DFT results

Q: What does GGA-PBE give for monoclinic Zn2HgCdTe4 [Cm]?
A: The volume is 32.9 Å^3/atom.

Task: estimate the PET-MAD-S 1.6 (machine-learned potential) result for Ta2Nb3N5 [R-3m] (at 20 GPa).
Answer: volume 10.1 Å^3/atom

Q: What does PET-MAD-S 1.6 (machine-learned potential) give for orthorhombic Ir4YSrC4 [F222] (at 8 GPa)?
A: The volume is 13.7 Å^3/atom.

Task: estimate the rev-vdW-DF2 result for monoclinic TaScP2Cl2 [P2/m].
Answer: volume 21.0 Å^3/atom

Task: estimate the r²SCAN result for cubic Ca2KRbF6 [Fm-3m] (+1% uniaxial strain along [001]).
Answer: volume 17.7 Å^3/atom

Q: What does GGA-PBE give for trigonal PbSbAsO6 [P312] (+2% biaxial strain in the (0001) plane)?
A: The volume is 14.6 Å^3/atom.

Q: What does SevenNet-l3i5 (machine-learned potential) give for CuO2 [Fd-3m] (+1% biaxial strain in the (001) plane)?
A: The volume is 11.7 Å^3/atom.
Measurements on unstrained CuO2 (Fmmm) find a volume of 18.93 Å³/atom (diffraction).

Task: estimate the PET-OMAD-S (machine-learned potential) result for monoclinic HfGeSiN4 [Cm].
Answer: volume 10.6 Å^3/atom

Task: estimate the PET-OMat-S (machine-learned potential) result for AgAu2Sn [Pmm2].
Answer: volume 19.6 Å^3/atom

Task: estimate the GGA-PBEsol result for tetragonal TiHfSr2O6 [I4/m].
Answer: volume 12.6 Å^3/atom

Task: estimate the GGA-PBEsol result for tetragonal barium diselenide [I4/mmm] (remark: doubtful: it relaxed to a cell whose proportions differ from the given one's by over 8%).
Answer: volume 32.0 Å^3/atom
In the lab, BaSe2 (C2/c) shows a volume of 33.10 Å³/atom (diffraction).

Task: estimate the SCAN result for cubic tantalum nitride.
Answer: volume 10.5 Å^3/atom
Experiment gives TaN (P6/mmm) a volume of 11.28 Å³/atom (diffraction).

Q: What does MACE-MPA-0 (machine-learned potential) give for rock salt sodium bromide [Fm-3m]?
A: The volume is 27.6 Å^3/atom.
When NaBr (Fm-3m) is measured, the volume is 26.65 Å³/atom (305 K, diffraction).

Task: estimate the GGA-PBE result for monoclinic In4O4SeTe [C2/m].
Answer: volume 19.7 Å^3/atom

Q: What does r²SCAN give for rhombohedral BiCsF4 [R-3m]?
A: The volume is 19.8 Å^3/atom.

Q: What does GGA-PBEsol give for rhombohedral ScY3O6 [R-3]?
A: The volume is 13.9 Å^3/atom.